Simulation summary

Compound; Symmetry; Case; Method; Remark; Result; measured
Sr2Fe2O5; Ima2; -; r²SCAN+rVV10; -; volume per atom 13.3 Å^3/atom; volume = 13.57 Å³/atom (diffraction)
Ba3Nb6Si4O26; P-62m; -; r²SCAN; -; magnetic moment 0.00 μB per atom; -
La2FeGa10; I4/mmm; -; r²SCAN; -; calculated E_gap 0.00 eV; -
LiFeO2; Pmc2_1; -; r²SCAN linear response, Monte Carlo; -; antiferromagnetic ordering temperature T_N from linear-response exchange parameters 695 K; LiFeO2 (tetragonal, I41/amd): Néel temperature = 315 K (approximate)
Co3Fe2Cl12; P-31m; -; r²SCAN+U; -; magnetic moment 0.06 μB per atom; -
Cr4PtCuAu2; P4/mmm; -; PBE; -; volume per atom 14.8 Å^3/atom; -
BeAl2SeS3; R-3m; -; PBE; -; volume per atom 17.4 Å^3/atom; -
Gd4Pt3Bi4; P-43m; -; r²SCAN; -; heat of formation -1.07 eV/atom; -
CaAu2Al; P63/mmc; -; r²SCAN; -; "ρ 9.18 g/cm³; energy relative to competing phases 12 meV atom⁻¹; cohesive energy (E_coh) 3.84 eV/atom; electronic DOS g(E_F) 0.35 per eV per atom"; -
CaBe2(BO3)2; C2/c; -; r²SCAN; -; volume per atom 9.5 Å^3/atom; -
NaCuF4; P-3; -; r²SCAN; the magnetic order is undecided; "maximum magnetic moment on an individual atom 1.12 μ_B; saturation magnetization 0.11 T"; -
PdICl; P-1; -; HSE06; -; calculated minimum direct band gap 1.96 eV; -
MgPtGa2; Cmcm; -; r²SCAN; -; bulk elastic modulus 105 GPa; -
LuAgCu4S4; P2/c; -; DD-r²SCANH with spin-orbit coupling; -; bandgap difference (lowest direct − fundamental, DD-r2SCANH) 0.06 eV; -
FeAlSb2O8; P2/m; transition: Néel; r²SCAN+U fit to orders, Monte Carlo; -; antiferromagnetic ordering temperature T_N by total-energy mapping 28 K; -
BaMgZnP2; P3m1; -; HSE06; -; magnetic moment 0.00 μB per atom; -